Calculated properties

Within r²SCAN, Nb2SbTi [Ama2, no. 40] is found to have a volume of 18.1 Å³ per atom.
spinel ZnGa2O4 [Fd-3m] was studied in GFN1-xTB (tight binding), where its volume equals 11.7 Å³ per atom.
AlBGa2Sb4 [P3m1, no. 156] (+2% isotropic strain within the (0001) plane) was studied in MACE-MPA-0 (machine-learned potential), where its volume equals 27.6 Å³ per atom.
Within PBEsol+U, BCuSSe [Cc, no. 9] is found to have a volume of 15.3 Å³ per atom.
KSe [P63/mmc, no. 194] was studied in LDA, where its volume equals 30.7 Å³ per atom.
Within PET-OMat-S+D3(BJ) (machine-learned potential), 3R-AgAlO2 is found to have a volume of 11.1 Å³ per atom. In experiments on AgAlO2 (P63/mmc), the volume is 11.09 Å³/atom (diffraction).
Au2Ge2ScY [P3m1, no. 156] was studied in MS-B86bl, where its volume equals 19.6 Å³ per atom.
Ag2CoInPd [P3m1, no. 156] (+2.4% isotropic strain within the (0001) plane) was studied in HSE06, where its volume equals 19.1 Å³ per atom.
rhombohedral KNbO3 [R3m, no. 160] (-1% isotropic strain within the (0001) plane) was studied in r²SCAN, where its volume equals 12.8 Å³ per atom. Experiment gives unstrained KNbO3 (P4mm) a volume of 12.98 Å³/atom (diffraction).
Al3Ti2W [Cmmm, no. 65] was studied in HSEsol+SOC, where its volume equals 15.3 Å³ per atom.
Within r²SCAN, C2GaSnV4 [P-6m2, no. 187] is found to have a volume of 12.5 Å³ per atom.
Within r2SCAN+D3(BJ), Br5Fr4IK2 [Cm, no. 8] is found to have a volume of 46.5 Å³ per atom.
Within r2SCANh, CdHgMg4S6 [P3m1] is found to have a volume of 23.5 Å³ per atom.
Be3HgS3Se [R3m, no. 160] (under uniaxial strain of +1% in the [11-20] direction) was studied in vdW-DF2, where its volume equals 19.0 Å³ per atom.
AlInScSn [Pmmm, no. 47] was studied in PET-MAD-S 1.6 (machine-learned potential), where its volume equals 21.0 Å³ per atom.
Within r2SCAN0, InAl3P2As2 [Amm2] is found to have a volume of 22.5 Å³ per atom.
MgS3Se3Zn5 [P3m1, no. 156] (-1.2% isotropic strain within the (0001) plane) was studied in OFR2, where its volume equals 21.0 Å³ per atom.
Within PBEsol, HgS2SeZn2 [Imm2, no. 44] is found to have a volume of 22.1 Å³ per atom.
BaBiHMg [P4/nmm, no. 129] was studied in SevenNet-l3i5 (machine-learned potential), where its volume equals 27.6 Å³ per atom.
Within N12, Cd5Se3Te2 [R3m, no. 160] is found to have a volume of 30.9 Å³ per atom.
Within LDA, AgCd2GaSe4 [I-42m, no. 121] is found to have a volume of 25.6 Å³ per atom.
Within r2SCAN+SOC, La2Ir [Pnnm] is found to have a volume of 33.6 Å³ per atom.
Within LDA, AgH6IrKNa [F-43m, no. 216] is found to have a volume of 10.4 Å³ per atom.
Within PET-MAD-S 1.6+D3(BJ) (machine-learned potential), CaSe8Sr3 [P2, no. 3] (under uniaxial strain of +0.8% in the [001] direction) is found to have a volume of 28.0 Å³ per atom.
Br3Cs4Cu [Cmmm, no. 65] was studied in PBEsol, where its volume equals 46.7 Å³ per atom.
Br3Cs2K [P-3m1, no. 164] was studied in MS0, where its volume equals 44.8 Å³ per atom.
Within OFR2, PtB [C2/m] is found to have a volume of 11.6 Å³ per atom. In the lab, PtB (P63/mmc) shows a volume of 9.91 Å³/atom (diffraction).
Br4Cl2InRbSn [C2, no. 5] was studied in vdW-DF-cx, where its volume equals 36.1 Å³ per atom.
Within r²SCAN, GeMg2O5Zn2 [R3m, no. 160] is found to have a volume of 12.6 Å³ per atom.
Within MACE-MPA-0 (machine-learned potential), FeKO6Pb2 [R3, no. 146] (remark: not the ground state; doubtful: it relaxed to a cell whose proportions differ from the given one's by over 8%) is found to have a volume of 14.6 Å³ per atom.
Within r²SCAN, CdS3Zn2 [R3m, no. 160] is found to have a volume of 21.4 Å³ per atom.
Nb3S8Ti [R3m, no. 160] was studied in rVV10, where its volume equals 20.0 Å³ per atom.